Q: What does HSEsol+SOC give for La₂Zn₃ [P3̄m1] (keeping the Sr₂Zn₃ lattice)?
A: The calculated band-gap energy is 0.00 eV.

Q: What does SevenNet-0 (machine-learned potential) give for PbCdSn₂Se₄ [Pmmm] (shear strain of +1.12% between the [100] and [010] directions)?
A: The lowest ω_opt(Γ) (< 0 if imaginary) is -56.99 cm⁻¹.

Task: estimate the PBEsol result for ZnHg5Te6 [I222] (remark: doubtful: the cell and its end members may not have kept one structure).
Answer: ZnTe–HgTe mixing energy (P6422 endmembers as reference) 1.728 meV/atom

Q: What does DD-RSH-CAM give for chalcopyrite magnesium silicon diphosphide?
A: The calculated band-gap energy is 2.14 eV.
Experiment gives it a band gap of 2.34 eV (chalcopyrite, UV-vis-NIR transmittance).

Q: What does r2SCAN give for Zr₂InN [R3̄m]?
A: The electrical resistivity at 300 K is 30.8 micro-ohm cm.

Q: What does PBEsol give for lanthanum orthoantimonate (LaSbO₄) [C2/c] (keeping the LaBiO₄ lattice)?
A: The low-frequency dielectric constant is 19.4.

Task: estimate the mBEEF result for LaP₂O₄I [P4/mmm] (remark: doubtful: it relaxed to a cell whose proportions differ from the given one's by over 8%).
Answer: formation energy per atom -1.48 eV per atom

Q: What does SevenNet-0 (machine-learned potential) give for CsGeSbI₆ [P312]?
A: The lowest ω_opt(Γ) (< 0 if imaginary) is 20.79 cm⁻¹.

Q: What does HSE06 give for CuAlSi₂O₆ [R32]?
A: The cell volume per atom is 8.2 Å^3/atom.

Q: What does rMS-RPBEl give for Cd₂Pb₂SSe₃ [P3m1]?
A: The electron effective mass is 0.29 mₑ.

Task: estimate the PBEsol result for Ga₅P₄Sb [I4̄].
Answer: polarization-averaged long-wavelength refractive index 3.480

Q: What does HSE06 give for Hf4InC2As [P-6m2]?
A: The DOS near E_F (about ±0.2 eV) is 0.334 states/eV per atom.

Q: What does r2SCAN0 give for CdAl4As4S [R3m] (-0.5% biaxial strain in the (10-10) plane)?
A: The calculated band-gap energy is 3.07 eV.

Task: estimate the HSE06 result for KClF2 [P63/mmc].
Answer: calculated band-gap energy 5.27 eV

Q: What does HSE06 give for GaAlSSe2 [Cc] (-4.5% biaxial strain in the (001) plane)?
A: The cell volume per atom is 22.6 Å^3/atom.

Task: estimate the r2SCAN+rVV10 result for MgCdZn₃Se₅ [R3m].
Answer: electron effective mass 0.13 mₑ

Q: What does PET-OMAD-S (machine-learned potential) give for GaAlAsSb [P3m1] (remark: without LO-TO splitting)?
A: The top zone-centre optical mode is 319 cm⁻¹.

Q: What does AM05 give for Pt₈Sn [I4/mmm] (remark: doubtful: it includes the strain energy of another functional's geometry)?
A: The formation energy per atom is -0.17 eV per atom.

Q: What does MACE-MPA-0 (machine-learned potential) give for Re5Ga [Cmmm]?
A: The arithmetic mean of the Voigt and Reuss shear moduli is 37.72 GPa, the Young's modulus (Voigt–Reuss–Hill average) is 108.0 GPa, the VRH Poisson's ratio is 0.432, the aggregate compressional wave velocity V_P is 4.129 km/s, the polycrystalline transverse sound velocity is 1.432 km/s and the θ_D from elastic constants is 196.3 K.

Q: What does PBEsol give for InAlAsSb [Pmm2] (ε_[010] = +2.4%, uniaxial) (remark: without LO-TO splitting)?
A: The top zone-centre optical mode is 323 cm⁻¹.

Q: What does r2SCAN give for Hf₂ZrN [Immm] (keeping the Hf₂TiN lattice)?
A: The electrical resistivity at 300 K is 29.4 micro-ohm cm.

Task: estimate the BEEF-vdW result for Sc2SiS [R-3m].
Answer: formation energy per atom -1.28 eV per atom

Q: What does PBEsol give for Mg₆Au₂Pd [P3̄m1]?
A: The lowest ω_opt(Γ) (< 0 if imaginary) is 35.23 cm⁻¹.

Task: estimate the HSE06 result for BAlPSb [R3m] (remark: doubtful: it includes the strain energy of another functional's geometry).
Answer: formation energy per atom -0.17 eV per atom